We ran HSE06@PBE on ordered W₀.₅Mo₀.₅Se₁.₅Te₀.₅ (P2/m) and found that its computed band-gap energy is 1.13 eV.
When the anatase IrO₂(110) surface (8.2 Å film) is calculated with DFT (r2SCAN), the surface energy γ is 1.82 J/m².
We ran DFT-PBE on the Ba1 Cd1 F1 Sb1(100) surface (P4/nmm) (9.3 Å film) and found that its computed minimum direct energy gap is 0.795 eV.
We ran DFT-PBEsol on Zn(Cd) in Cd1 Hg2 Te3 (Cm) (1 in 5) and found that its a-axis length is 7.935 Å, its cell length b is 13.76 Å, its c-axis length is 4.583 Å, its doped-site bond distance d_avg, averaged over the 4 nearest neighbours is 2.654 Å and its change in average atomic volume is -1.360 %.
When As substituting for S (site 1 of 3) in NbWS3Te (P3m1) (1 in 12) is calculated with DFT (LDA) (remark: doubtful: it includes the strain energy of another functional's geometry), the substitution energy is 1.94 eV.
When the (010) surface of BaSe2 (C2/c) (12.0 Å film) is calculated with DFT (r2SCAN), the ionisation energy is 4.16 eV.
We ran DFT (r2SCAN) on Bi3 Cl12 Y1 (Im-3m) and found that its CBM effective mass is 0.27 m0.
When In3Al2As4Sb (Cm) is calculated with DFT-PBEsol, the CBM effective mass is 0.03 m0.
When the Ge1 Si3 Ta1 Ti1(100) surface (C2) (4.2 Å film) is calculated with AM05, the E_vac − EF is 4.20 eV.
We ran hybrid DFT (HSE06) on Ba1 Eu1 O6 Ti2 (I-42m) and found that its net magnetic moment μ is 0.70 μ_B/atom.
When v(O)× (3-fold site) in Mg1 O6 V2 (C2/m) (27-atom cell) is calculated with DFT-PBE (remark: doubtful), the largest on-site spin moment is 1.274 μ_B.
We ran DFT (LDA) on the Al1 In2 N6 Sc3(100) surface (C2/m) (4.7 Å film) and found that its surface energy γ is 2.28 J/m².
We ran DFT-PBEsol on a (110) film of GaBi (about 11 Å thick) and found that its E_vac − EF is 4.04 eV.
Experiment gives O2 Sn1 (rutile, P42/mnm) an ionisation energy of 8.5 eV. We ran HSE06@PBE on the O2 Sn1(0001) surface (P3₂21) (6.4 Å film) and found that its ionisation energy is 9.38 eV.
When the (111) surface of L12 Ni3Fe (Pm-3m) (4.1 Å film) is calculated with WC (remark: doubtful: it includes the strain energy of another functional's geometry), the surface energy γ is 2.33 J/m².
We ran PBE+D3(BJ) on a 2D sheet of Nb1 S2 (P6₃/mmc) (2 layers) and found that its average nearest-neighbour interatomic distance is 2.468 Å, its vertical distance between the top and bottom atoms is 8.945 Å and its avg. interlayer spacing is 5.803 Å.
When the ordered Hg₀.₅Zn₀.₅S₀.₅Se₀.₅(11-20) surface (R3m) (8.3 Å film) is calculated with PBEsol+D3(BJ)+U (remark: doubtful: it includes the strain energy of another functional's geometry), the surface energy γ is 0.52 J/m².
We ran DFT-PBEsol on the B1 In1 P2(11-20) surface (R3m) (5.4 Å film) and found that its surface energy γ is 0.20 J/m².
We ran DFT-PBEsol on a film, in (10-10) orientation, of Al1 Sc2 (about 13 Å thick) and found that its a-axis length is 4.849 Å, its cell length b is 6.085 Å, its average nearest-neighbour interatomic distance is 2.848 Å and its vertical distance between the top and bottom atoms is 11.26 Å.
We ran PBE0@PBE on the β-SiC(110) surface (7.7 Å film, hydrogen-capped) and found that its ionisation energy is 6.10 eV.
When a 2D sheet of Hf2 Re1 S3 Se3 is calculated with DFT-PBEsol (remark: doubtful: the cell and its end members may not have kept one structure), the mixing energy relative to isostructural HfSSe and ReSSe sheets is -34.24 meV atom⁻¹.
When the Pd1 Si1(100) surface (P4/nmm) (13.6 Å film) is calculated with DFT (LDA) (remark: doubtful: it includes the strain energy of another functional's geometry), the surface energy γ is 1.46 J/m².
We ran HSEsol on a neutral Zn vacancy (site 2 of 2) in MgZn2S3 (P3m1) (24-atom cell) and found that its computed largest gap near EF is 2.675 eV, its computed HOMO-LUMO energy gap ΔEHL is 0.084 eV and its largest on-site spin moment is 0.328 μ_B.
We ran DFT-PBEsol on the Bi1 Pb1(110) surface (P4/mmm) (7.3 Å film) and found that its average nearest-neighbour interatomic distance is 3.368 Å, its extent of the slab's atomic coordinates along the surface normal is 4.729 Å and its separation of the closest pair of atoms is 3.337 Å.